DFT results

1. ordered BeSn0.5Si0.5P2 in I-4: r²SCAN minimum optical phonon frequency ω_min at the Γ point (imaginary modes negative) 139.6 cm^-1, mean clamped-ion dielectric constant 9.331, isotropically averaged refractive index n(λ → ∞) 3.055
2. MoV2TaC4 in Pmm2: PET-OMAD-S (machine-learned potential) minimum optical phonon frequency ω_min at the Γ point (imaginary modes negative) 41.50 cm^-1
3. HfNbMo2C4 in Pmm2: DFT-LDA electronic density of states near the Fermi level (within about 0.2 eV) 0.451 states/eV per atom
4. TaPd in P4/mmm: GGA-PBEsol compression modulus 231 GPa
5. Be4Mg3Se2Te5 in R3m: GGA-PBEsol stiffness matrix element C13 29.23 GPa, stiffness matrix element C33 109.8 GPa, stiffness matrix element C44 15.34 GPa, Voigt-Reuss-Hill Poisson ratio ν_VRH 0.309, longitudinal acoustic velocity (polycrystalline average) 4.271 km s⁻¹, vt (polycrystal) 2.244 km s⁻¹
6. HfWGa in Imma: GGA-PBEsol longitudinal acoustic velocity (polycrystalline average) 4.718 km s⁻¹, vt (polycrystal) 2.623 km s⁻¹, Debye temperature ΘD from the average sound velocity 338.0 K
7. ReTiMoS6 in P3m1: PBEsol+DMFT maximum dynamically screened moment of a d shell in the paramagnetic state 0.131 μ_B, largest instantaneous d-shell moment m_inst 1.735 μ_B, mass enhancement factor 1.048
8. Cu3Au-type Pt3Cd: r²SCAN (remark: without LO-TO splitting) top zone-centre optical mode 187 cm^-1
9. CaAuMgSi2 in I-4m2: HSE formation energy -0.47 eV/atom
10. bixbyite In2O3, +1.5% biaxial strain in the (111) plane: GGA-PBEsol (remark: doubtful) mean clamped-ion dielectric constant 4.999, isotropically averaged refractive index n(λ → ∞) 2.236; vs lab value: unstrained In2O3 (Ia-3): electronic permittivity = 4.5, refractive index = 1.9985 (minimum-deviation prism)
11. ScAu4 in I4/m, +2.4% uniaxial strain along [110], other dimensions held: PET-OMat-S (machine-learned potential) (remark: without LO-TO splitting) top zone-centre optical mode 201 cm^-1
12. chromatite (CaCrO4): PET-MAD-S 1.6 (machine-learned potential) average κL at room temperature 5.120 W m⁻¹ K⁻¹, κL (⊥ c, 300 K) 4.306 W m⁻¹ K⁻¹, lattice thermal conductivity in the c direction at room temperature 6.747 W m⁻¹ K⁻¹, orientation-averaged phonon thermal conductivity at room temperature for isotopically pure material 5.141 W m⁻¹ K⁻¹
13. Sr4AsSbBr2 in P2/m: GGA-PBEsol (remark: without LO-TO splitting) top zone-centre optical mode 156 cm^-1
14. Ba2SrY in Pmmm: GGA-PBEsol crystallographic density Dx 4.092 g/cm^3, avg. NN distance rNN 3.901 Å, unit cell dimension a 4.474 Å, b-axis lattice constant 6.392 Å, lattice parameter c 6.402 Å, Y-site bond length averaged over the 8 nearest neighbours 3.903 Å
15. ordered Ba0.25Sr0.75O2 in Imm2: HSE (remark: doubtful: the cell and its end members may not have kept one structure) ΔH_mix relative to SrO2 (Cmcm) and BaO2 (Cmcm) 14.57 meV per atom
16. W3Ni2 in C2/m: HSE (remark: without LO-TO splitting) top zone-centre optical mode 268 cm^-1
17. AlB3As4 in R3m, at 20 GPa: HSE computed bandgap energy 0.00 eV
18. wolframite-type ScTaO4 in P2/c: GGA-PBEsol computed bandgap energy 4.07 eV
19. ordered AlP0.4As0.2Sb0.4 in I-4m2: mBEEF cell volume per atom 24.2 A^3/atom
20. ordered AlP0.25As0.75 in P-4m2: DFT-LDA me* 0.30 mₑ
21. Cu2In in C2/c, +1.2% biaxial strain in the (010) plane: GGA-PBEsol cell volume per atom 14.7 A^3/atom
22. α-PbO2-type GeO2 in Pbcn: LAK cell volume per atom 9.3 A^3/atom; vs lab value: GeO2 (P42/mnm): volume = 9.21 Å³/atom (diffraction)
23. Na2CdSnTe4 in I-4: AM05+U hole effective mass (harmonic mean over directions) 0.416 mₑ
24. Ta2GaC MAX phase in P6_3/mmc, -1.2% biaxial strain in the (0001) plane: r²SCAN computed bandgap energy 0.00 eV